Calculated properties

TiGeO<sub>4</sub> [P-42<sub>1</sub>m] | hybrid DFT (HSE06) | calculated band gap 3.26 eV
Gd(C6H4O3N)(SO4)·2H2O [P-1], (010) surface | r²SCAN+rVV10 | surface energy 0.21 J/m²
ReN2 [P21/c], (010) surface | DFT (r2SCAN) | surface energy 2.13 J/m²
tetragonal Cr<sub>2</sub>CuO<sub>4</sub> [I4<sub>1</sub>/amd] | spin-polarised G₀W₀@HSE06 | margin from the conduction edge up to the lowest empty d level by G0W0 from HSE06 0.00 eV
calcium copper titanium oxide (CaCu<sub>3</sub>Ti<sub>4</sub>O<sub>12</sub>) [Im-3] | hybrid DFT (HSE06) | calculated band gap 3.27 eV [experiment: band gap 1.27 eV (indirect)]
platinum tin sulfide (PtSnS) [P2<sub>1</sub>3] | a photovoltaic cell's simulation (drift-diffusion, with HSE06's gap and AMSET on r²SCAN's bands) | cell efficiency in sunlight 8.5 % | fill factor in sunlight 68 % | short-circuit current per watt in sunlight 295 mA/W | open-circuit voltage in sunlight 0.43 V
hafnium zirconium nitride (HfZrN) [P3m1] | DFT (r2SCAN) | bulk modulus 163 GPa
intermetallic Au<sub>7</sub>ZnAl<sub>2</sub>(112) slab [I4/mmm] | DFT (r2SCAN) | work function 4.70 eV
strontium ruthenium oxide (Sr<sub>2</sub>Ru<sub>3</sub>O<sub>8</sub>) [C2/m] | DFT (r2SCAN) | density 5.60 g/cm³ | energy above competing phases 39 meV/atom | cohesive energy 5.29 eV/atom
MgAlO<sub>5</sub>P [P2<sub>1</sub>/c] | derived from the RPA on the volume (on r²SCAN's orbitals) | density by the RPA 2.696 g/cm³ [experiment: MgAlO5P (α, monoclinic): density 2.708 g/cm³ (298 K, calculated from X-ray cell)]
intermetallic MnFe<sub>2</sub>Co<sub>3</sub> [P4/mmm] | revTPSS | volume 11.2 Å³ per atom
Na2Ca(SO4)2 [C2/c] | DFT (r2SCAN) | bulk modulus 49 GPa
MgGa2SnN4 [Pc] | DFT (r2SCAN) | bulk modulus 163 GPa
thallium magnesium fluoride (TlMgF<sub>3</sub>) [Pm-3m] | hybrid DFT (HSE06) | calculated least direct gap 5.37 eV
ilmenite-type SnCaO<sub>3</sub> | DFT (r2SCAN) | density 5.14 g/cm³ | energy above competing phases 13 meV/atom | cohesive energy 5.26 eV/atom [experiment: SnCaO3 (perovskite type, Pnma): density 5.572 g/cm³ (X-ray cell volume)]
orthorhombic LaScO3 [Pnma] | the RPA on the volume (on r²SCAN's orbitals) | volume by the RPA 13.29 Å³ per atom [experiment: volume 13.31 Å³/atom (diffraction)]
intermetallic Ti<sub>6</sub>PtZn [Pm-3], temperature: 300 | DFT-PBEsol (remark: without scattering by electrons; metallic, and in good metals electrons carry most of the heat; the lattice part leaves out scattering by electrons, so may be too high) | lattice thermal conductivity in its best direction at 300 K by the Boltzmann equation in PBEsol 10.70 W/(m K) | mean lattice thermal conductivity with one isotope of each element at 300 K by the Boltzmann equation in PBEsol 11.39 W/(m K) | lattice thermal conductivity along a at 300 K by the Boltzmann equation in PBEsol 10.70 W/(m K) | lattice thermal conductivity along b at 300 K by the Boltzmann equation in PBEsol 10.70 W/(m K) | lattice thermal conductivity along c at 300 K by the Boltzmann equation in PBEsol 10.70 W/(m K)
magnesium beryllium telluride (MgBeTe<sub>2</sub>) [I-42d], (102) surface plane | r²SCAN+rVV10 | ionization potential 5.76 eV
L12 Ni<sub>3</sub>Ge(211) slab | DFT (r2SCAN) | work function 4.64 eV
yttrium scandium sulfide (YScS<sub>2</sub>) [R-3m] | DFT (r2SCAN) | volume 19.4 Å³ per atom
barium titanium oxide (Ba<sub>2</sub>Ti<sub>11</sub>O<sub>24</sub>) [P1] | r²SCAN+U | formation energy -3.32 eV per atom
intermetallic Mn<sub>2</sub>Pd<sub>5</sub>Zn [Pbam] | DFT (r2SCAN) | bulk modulus 156 GPa
lithium nickel oxide (Li<sub>2</sub>NiO<sub>2</sub>) [P-3m1] | r²SCAN+U | density 4.18 g/cm³ | energy above competing phases 0 meV/atom
Ca4Mg3H14 [P-62m], (10-10) surface, another cut | DFT (r2SCAN) | surface energy 0.74 J/m²